We ran DFT (r2SCAN) on Gd9O14Tl in R3m, #160 and found that its volume is 15.1 Å³/atom.
When O3TaTl in Pm-3m, #221 is calculated with r²SCAN+rVV10, the volume is 13.1 Å³/atom.
Experimentally, P2O3 (P21/m) has a volume of 16.60 Å³/atom (diffraction). We ran r²SCAN+rVV10 on P2O3 (phosphorus(III) oxide) in P2_1, #4 and found that its volume is 14.4 Å³/atom.
We ran DFT (r2SCAN) on BaZr4N6 in P2/c and found that its volume is 15.6 Å³/atom.
When AsCo2MoScSi in Pmn2_1, #31 is calculated with r²SCAN+rVV10, the volume is 13.4 Å³/atom.
We ran DFT (r2SCAN) on Pd5Sb3 in C2/c, #15 and found that its volume is 18.3 Å³/atom.
When C54La7 in P-31m, #162 is calculated with r²SCAN+rVV10, the volume is 11.2 Å³/atom.
When ZrGe2 (Cmcm) is measured, the volume is 17.78 Å³/atom (diffraction). We ran DFT (r2SCAN) on ZrGe2 (zirconium digermanide) in Fddd, #70 and found that its volume is 18.1 Å³/atom.
We ran r²SCAN+rVV10 on Sn2(OH)Cl2F3 in P1 and found that its volume is 17.1 Å³/atom.
When Cu3S2Se2Ta in F-43m, #216 is calculated with DFT (r2SCAN), the volume is 21.7 Å³/atom.
Experimentally, HfSiSe (P4/nmm) has a volume of 18.27 Å³/atom (diffraction). When HfSiSe (hafnium silicon selenide) in I4/mmm, #139 is calculated with r²SCAN+rVV10, the volume is 18.7 Å³/atom.
When N2NaO2Sc2Zr in R-3m, #166 (spin-restricted) is calculated with DFT (r2SCAN), the volume is 11.7 Å³/atom.